First-principles data

| Crystal | Space group | System | Functional | Remark | B0 [GPa] | measured |
|---|---|---|---|---|---|---|
| ordered Ga0.25Al0.75P0.75Sb0.25 | R3m, No. 160 | - | HISS+SOC | - | 84 | - |
| MoMnAs | P-43m | - | PET-OMat-S (machine-learned potential) | - | 174 | - |
| K2CaH4 | I4/mmm, No. 139 | - | PBEsol | - | 21 | - |
| Sc5Bi4S | I4/mmm, No. 139 | with the lattice vectors of Sc5Sb4S | PET-OMat-S (machine-learned potential) | - | 77 | - |
| rhombohedral LaAlO3 | - | - | HSE06 | - | 201 | bulk modulus 190 GPa |
| AuLi4 | I4/m, No. 87 | - | r2SCAN | - | 30 | - |
| AuFeClBr3 | P1, No. 1 | - | MACE-MPA-0 (machine-learned potential) | doubtful: it relaxed to a cell whose proportions differ from the given one's by over 8% | 2 | - |
| Nb2ZnAl3 | R-3m, No. 166 | - | HSE06 | - | 153 | - |
| OsAl2B2 | P4/mbm | - | PBEsol | - | 237 | - |
| LaRhPtSi2 | P4/nmm, No. 129 | - | PBEsol | - | 159 | - |
| Mn2Fe3Pd2 | I4mm, No. 107 | - | PET-OMat-S (machine-learned potential) | - | 138 | - |
| Rb2NbBr2I4 | C2/m, No. 12 | - | SevenNet-0 (machine-learned potential) | - | 8 | - |
| zircon-type LuVO4 | - | - | HSE06 | - | 146 | bulk modulus 147 GPa (powder, high-pressure X-ray diffraction in methanol-ethanol) |
| Ti4CoRh | P4/mmm, No. 123 | - | r2SCAN | - | 167 | - |
| SrNbB4 | P6/mmm, No. 191 | - | r2SCAN | - | 180 | - |
| ScWN3 | Pmc21, No. 26 | - | PET-MAD-S 1.6 (machine-learned potential) | - | 170 | - |